First-principles data

crystal  space group  system  theory  remark  result  measured
HfZr2Se3Te3  P3m1  S substituting for Te (site 3 of 3), 1 in 12  rVV10  -  energy of substitution -1.30 eV  -
Mg3MoN3  Cmcm  -  PBEsol  -  compression modulus 125 GPa  -
VNi3Se4  P-43m  Pt substituting for Ni, 1 in 12  PBEsol  -  energy of substitution 0.37 eV  -
VCr₄Al  F-43m, no. 216  W_{Cr}, 1/16 substitution  PBEsol  -  energy of substitution 0.79 eV  -
ZrSn₃S₇Se  P3m1, no. 156  Sᵢ⁰, supercell size: 36 atoms  r2SCAN+D3(BJ)  -  maximum host-atom displacement 0.593 angstrom  -
orthorhombic magnesium germanium nitride  Pna2₁, no. 33  Pt_{Mg}, 1/8 substitution  HSE06  -  calculated maximum bandgap in the neighbourhood of the Fermi energy 1.763 eV; calculated HOMO-LUMO gap 1.763 eV  MgGeN2 (Pna21): band gap 4.28 eV (film, optical transmittance)
In₂Ga₂BAs₅  R3m, no. 160  (11-20)-oriented surface, 4.0 Å thick layer  PBEsol  -  CBM depth below vacuum 3.80 eV  -
Ti₃S₅Te  P3m1, no. 156  Vac_{Ti}⁰ (site 3 of 3), supercell size: 36 atoms  r2SCAN+D3(BJ)  -  mean outward relaxation of the nearest neighbours around the defect -0.021 angstrom; maximum host-atom displacement 0.192 angstrom  -
Au4Ag3Sn2  C2/m  -  r2SCAN  -  smallest interatomic separation 2.859 angstrom  -
ordered Hf₀.₅Zr₀.₅B₂  P6/mmm, no. 191  -  PBEsol  -  C33 463.5 GPa; C44 270.4 GPa; νH 0.133; speed of sound (longitudinal, polycrystalline) 8.195 km/s; S-wave velocity of the polycrystalline material 5.330 km/s; Debye temperature from elastic constants 810.4 K  -
2H-vanadium diselenide  P6₃/mmc, no. 194  -  HSE03  -  magnetic moment per atom 0.33 μB per atom  -
In6AlP3As4  Cm  Sn substituting for As (site 4 of 4), 1 in 12  HSE06  -  density of states within about 0.4 eV of the Fermi energy 0.345 states/eV per atom  -
Co₁₂NiPd₃  P-6m2, no. 187  -  r2SCAN  -  density of states within about 0.4 eV of the Fermi energy 0.764 states/eV per atom; spin polarization near the Fermi level -66.73 %; largest local spin magnetic moment μ_spin 1.890 μ_B  -
Y₂SiSe  I4₁/amd, no. 141  -  r2SCAN+SOC  doubtful: it includes the strain energy of another functional's geometry  ΔEf -1.55 eV atom⁻¹  -
Mg₅In  C2/m, no. 12  Zn_{Mg} (site 3 of 3), 1/45 substitution  HSE06  -  energy of substitution 0.09 eV  -
Pd₅Se₈  I-4m2, no. 119  Seᵢ⁰, supercell size: 26 atoms  r2SCAN+SOC  -  density of states within about 0.4 eV of the Fermi energy 0.413 states/eV per atom  -